r2SCAN meta-GGA gives Li2SbTe (space group Amm2) an average volume per atom of 25 Å3/atom.
HSE06 hybrid DFT gives CsCuS (space group Cmcm) an average volume per atom of 39 Å3/atom.
optB86b-vdW gives SrRu2GeAs (space group I4mm) an average volume per atom of 19 Å3/atom.
r2SCAN meta-GGA gives Ti3FeRh2 (space group P4/mmm) an average volume per atom of 14 Å3/atom.
BLYP gives Ba2Au3Ga (space group Pmm2) an average volume per atom of 30 Å3/atom.
HSEsol gives Sc3ZnAl2 (space group P4/mmm) ((110) plane strained biaxially by -3%) an average volume per atom of 18 Å3/atom.
BEEF-vdW predicts that Ta2Nb2Pt (space group Cm) (+1.2% uniaxial strain along [010]) has an average volume per atom of 18 Å3/atom.
DFT (PBEsol) predicts that NaTaN2 (space group I-42d) has an average volume per atom of 15 Å3/atom.
rev-vdW-DF2 gives Pt4CuAgGa2 (space group Cmmm) an average volume per atom of 15 Å3/atom.
rSCAN predicts that wurtzite CdTe has an average volume per atom of 35 Å3/atom. As measured, CdTe (F-43m) has a volume of 34.01 Å³/atom (diffraction).
PET-OMAD-S (machine-learned potential) predicts that InGa2P3 (space group Cc) has an average volume per atom of 22 Å3/atom.
DFT (PBEsol) predicts that CrMn2Si (space group Fm-3m) has an average volume per atom of 11 Å3/atom.
HISS+SOC predicts that Mg3MoN4 (space group Pmn2_1) has an average volume per atom of 13 Å3/atom.
r²SCAN+D3(BJ) gives Au3NbSeTe3 (space group R3m) an average volume per atom of 29 Å3/atom.
DFT (PBEsol) predicts that YScZn4 (space group C2/m) has an average volume per atom of 18 Å3/atom.
HSE06+D3 predicts that Mg2Al2S3Te2 (space group P-3m1) (at a pressure of 1.5 GPa) has an average volume per atom of 23 Å3/atom.